Computed values

When Sn2Pb3Ge5 [C2] is calculated with PBE+D3(BJ) (remark: doubtful: it includes the strain energy of another functional's geometry), the formation energy from the elements is 0.18 eV per atom.

We ran DFT (PBEsol) on a neutral Re interstitial in MoReS3Te [P3m1] (24-atom cell, from the pure elements) (remark: doubtful: it includes the strain energy of another functional's geometry) and found that its defect formation energy is 2.94 eV.

When a sheet of Pt4S4Te3Se is calculated with DFT (PBEsol) (remark: doubtful: the cell and its end members may not have kept one structure), the mixing energy relative to isostructural PtSSe and PtSTe sheets is 0.713 meV per atom.

We ran DFT (PBEsol) on the (11-20) surface of RuCoCu2 [P3m1] (6.4 Å film) and found that its average distance from each atom to its closest neighbor is 2.422 Å, its vertical distance between the film's topmost and bottommost nuclei is 5.064 Å and its min. internuclear distance is 2.356 Å.

We ran DFT (PBE) on a (11-20)-oriented ordered Cd₀.₅Hg₀.₅S₀.₅Se₀.₅ surface [R3m, no. 160] (8.6 Å thick) and found that its E_vac − E_CBM is 4.65 eV.

We ran EAM (force field) on a (110)-oriented FeCoPd₂ surface [Pmmm, no. 47] (8.7 Å thick) and found that its γ_surf is 1.62 J m-2.

When SiO₂ (silicon dioxide) [Cc, no. 9] is calculated with HSE06@PBE, the calculated E_g^dir is 7.560 eV. Measurements on SiO2 (P42/mnm) find an optical gap of 8.75 eV (single crystal, 290 K, optical absorption threshold).

When In₂BAs₃ [P3m1, no. 156] is calculated with MACE-MPA-0 (machine-learned potential), the cell volume per atom is 24.5 A^3/atom.

When a neutral S antisite on the Te site (S_Te) in ordered W₀.₅Mo₀.₅S₁.₅Te₀.₅ [P3m1, no. 156] (24-site supercell, all Δμ = 0 relative to the elemental phases) is calculated with rev-vdW-DF2, the defect formation energy is -1.65 eV.

When a neutral Si-site vacancy (V_Si) (next to 5 Si, 2 Ta and 3 W) in TaW₃Si₈ [Pmmm, no. 47] (24-site supercell, all Δμ = 0 relative to the elemental phases) is calculated with DFT (LDA) (remark: doubtful: it includes the strain energy of another functional's geometry), the defect formation energy is 3.27 eV.

When a neutral N self-interstitial (Nᵢ) in HfZrCrN₃ [P3m1, no. 156] (36 atoms per supercell) is calculated with DFT (PBEsol), the mean density of states in a window of roughly ±0.4 eV centred on E_F is 0.286 states/eV per atom, the spin polarisation in the vicinity of the Fermi level is 9.10 %, the M_tot per cell is 0.819 μB and the largest on-site spin moment is 2.390 μB.

When a (010)-oriented GeSc₂Se₂Te₂ surface [Imm2, no. 44] (8.5 Å thick) is calculated with PET-OMAD-S (machine-learned potential), the γ_surf is 0.33 J m-2.